Calculated properties

| crystal | space group | case | method | result | observed |
|---|---|---|---|---|---|
| A15 Cr<sub>3</sub>Ge | - | - | SG4 | density of states N(E) averaged over approximately E<sub>F</sub> ± 0.2 eV 0.761 states/eV per atom | - |
| TaW2Nb2 | I4/mmm | - | r²SCAN | density of states N(E) averaged over approximately E<sub>F</sub> ± 0.2 eV 0.846 states/eV per atom; Drude plasma energy ħω_p averaged over directions 7.182 eV; unscreened plasma energy in the basal plane 7.580 eV; unscreened plasma frequency along c 6.311 eV; ρ<sub>0λ</sub> averaged over transport directions 6.513 10⁻¹⁶ Ω m²; ρ<sub>0λ</sub> within the basal plane 5.774 10⁻¹⁶ Ω m² | - |
| orthorhombic Sc<sub>4</sub>In<sub>2</sub>AsTe | Cmmm | - | r²SCAN | density of states N(E) averaged over approximately E<sub>F</sub> ± 0.2 eV 0.716 states/eV per atom; G<sub>VRH</sub> 16.93 GPa; isotropic Young's modulus in the Voigt–Reuss–Hill (VRH) scheme 46.68 GPa; Poisson's ratio from the Hill-averaged bulk and shear moduli 0.378; polycrystalline P-wave velocity 4.068 km/s; polycrystalline shear wave velocity 1.800 km/s | - |
| rhombohedral ordered Sn<sub>0.125</sub>Si<sub>0.875</sub> | R3m | in the GeSi<sub>7</sub> lattice | GGA-PBEsol | density of states N(E) averaged over approximately E<sub>F</sub> ± 0.2 eV 0.111 states/eV per atom | - |
| tetragonal Zr<sub>8</sub>Pd | I4/mmm | in the Ta<sub>8</sub>Pd lattice | optB88-vdW | density of states N(E) averaged over approximately E<sub>F</sub> ± 0.2 eV 1.254 states/eV per atom | - |
| orthorhombic ScZrZn<sub>2</sub> | Amm2 | - | DFT-LDA | density of states N(E) averaged over approximately E<sub>F</sub> ± 0.2 eV 0.982 states/eV per atom; Fermi-surface average of v<sub>F</sub> 2.323 10⁵ m/s | - |
| tetragonal TiNbCN | P4mm | - | GGA-PBEsol | density of states N(E) averaged over approximately E<sub>F</sub> ± 0.2 eV 0.388 states/eV per atom; G<sub>VRH</sub> 195.3 GPa; isotropic Young's modulus in the Voigt–Reuss–Hill (VRH) scheme 482.8 GPa; C<sub>11</sub> 542.4 GPa; C<sub>12</sub> 244.3 GPa; C<sub>13</sub> 121.9 GPa | TiNbCN (alloy, Fm-3m): Young's modulus 460 GPa (sound velocity) |
| trigonal Zr<sub>2</sub>N | P-3m1 | - | rev-vdW-DF2 | density of states N(E) averaged over approximately E<sub>F</sub> ± 0.2 eV 1.018 states/eV per atom; Fermi-surface average of v<sub>F</sub> 2.553 10⁵ m/s; energy per atom referenced to the P42/mnm structure 49.64 meV per atom | - |